DFT results

Q: What does DFT-PBEsol give for a manganese-on-copper substitution (Mn_Cu) in Cu2HoIn (No. 225) (1 in every 16 substituted) (remark: doubtful: the cells may be in different spin or electronic states, so their differences needn't come from the stated change)?
A: The substitutional energy is 0.74 eV.

Task: estimate the DFT-r2SCAN result for As substituting for Pb in galena (PbS) (Fm-3m) (1 in 16).
Answer: theoretical max. energy gap near EF 0.841 eV and theoretical HOMO-LUMO energy gap ΔEHL 0.000 eV
Measurements on undoped PbS (Fm-3m) find a band gap of 0.41 eV (powder, diffuse reflectance).

Q: What does DFT (LDA) give for a sulfur-on-nitrogen substitution (S_N) (next to 6 Mo) in Mo3N4Ti (No. 194) (1 in every 16 substituted)?
A: The mean density of states in a window of roughly ±0.4 eV centred on EF is 0.499 states/eV per atom.

Task: estimate the DFT-HSE06 result for a neutral platinum-site vacancy (V_Pt) (site 3 of 3) in AgCa2Ga3Pt4 (No. 115) (vs. pure elements, 40 atoms/cell) (remark: doubtful: it includes the strain energy of another functional's geometry).
Answer: formation enthalpy 1.17 eV

Q: What does BLYP+D3 give for a (100) slab of copper silver sulfide (No. 62) (4.0 Å thick film)?
A: The VBM depth below vacuum is 3.00 eV.

Task: estimate the DFT-PBEsol result for a (110) slab of Cu4Pd5 (No. 139) (22.7 Å thick film).
Answer: surface formation energy 1.83 J m-2

Task: estimate the DFT-r2SCAN result for CuNiRhTa (No. 119).
Answer: V/N 13.3 Å³ per atom

Q: What does rev-vdW-DF2 give for GeS4Se4Si3 (No. 1) (remark: doubtful)?
A: The hole effective mass mh* harmonically averaged over directions is 2.228 m0.

Task: estimate the PET-OMat-S (machine-learned potential) result for terbium cobaltate (No. 62).
Answer: V/N 10.6 Å³ per atom
In experiments on it, the volume is 10.42 Å³/atom (diffraction).

Q: What does DFT-HSE06 give for a (101) slab of In4Pt (No. 125) (8.5 Å thick film) (remark: doubtful: it includes the strain energy of another functional's geometry)?
A: The surface formation energy is 0.64 J m-2.

Q: What does r2SCAN+SOC give for Ca substituting for Nb in NbRu2Al (Fm-3m) (1 in 8)?
A: The substitutional energy is 3.31 eV.

Q: What does DFT (LDA) give for a (010) slab of CHf4N (No. 65) (3.8 Å thick film)?
A: The vacuum work function is 3.39 eV.